Calculated properties

Crystal; Symmetry; System; Method; Volume per atom [Å³ per atom]; measured
triclinic Dy3 Ga3 O12 Sc2; P1, no. 1; -; r2SCAN; 11.0; -
Th2SnO5; P4/nmm; -; HSE06; 15.6; -
monoclinic Ag1 Al1 Cs4 Ge2 Se8; C2, no. 5; -; HSE06+D3; 29.8; -
TiTa2C3; Immm; -; r2SCAN; 10.8; -
orthorhombic Ge1 O6 Sn2; Pbcn, no. 60; -; r2SCAN; 10.9; -
hexagonal Rh1 Sn1 Y1; P-62m, no. 189; -; r2SCAN; 20.9; -
tetragonal gamma-LiAlO2; -; -; r2SCAN; 10.4; volume 10.43 Å³/atom (345 K, diffraction)
monoclinic Ca3 Gd10 S24 Zr3; P2/m, no. 10; -; r2SCAN; 25.6; -
cubic As6 Ca4 Ir7; Im-3m, no. 229; -; r2SCAN; 17.1; -
trigonal O1 Re1 Tc3; P-3m1, no. 164; -; r2SCAN; 13.5; -
orthorhombic Mo1 N2 Sc1; Pnma, no. 62; spin-unpolarized; r2SCAN; 10.7; -
LuHfF7; P21/c; -; r2SCAN; 14.5; -
orthorhombic Ga1 O1; Pbca, no. 61; -; r2SCAN; 14.3; -
TiTa2Sb(PO4)6; R3; -; r²SCANh; 13.9; -
trigonal Cu2 Hf3 Ir3 Sb3 Sc2 Sn2; P3m1, no. 156; -; r2SCAN; 20.2; -
tetragonal Ba4 O6 Tc1; I4/mmm, no. 139; -; r2SCAN; 17.7; -
tetragonal Cl1 La1 Li1 O5 Ti1 Y1; P4/nmm, no. 129; -; r²SCAN+rVV10; 13.8; -
tetragonal F5 K2 O1 Sb1; P4nc, no. 104; -; r²SCAN+rVV10; 16.6; -
monoclinic Cd1 Cu2 S3 Se1 Sn1; Cm, no. 8; -; r2SCAN; 22.0; -
AgBi8Sc7(BO3)16; P-1; -; r2SCAN; 11.5; -
hexagonal Hf4 Na1 P7 U2; P-6m2, no. 187; -; r2SCAN; 20.1; -
Sr4Mg3NiO4; P-4m2; -; r²SCAN+rVV10; 17.8; -
orthorhombic Mg16 S1 Te31 Zn16; Cmm2, no. 35; -; HSEsol; 30.2; -
triclinic Al6 Cu3 Li3 S13 Se1 Zn2; P1, no. 1; -; r2SCAN; 19.2; -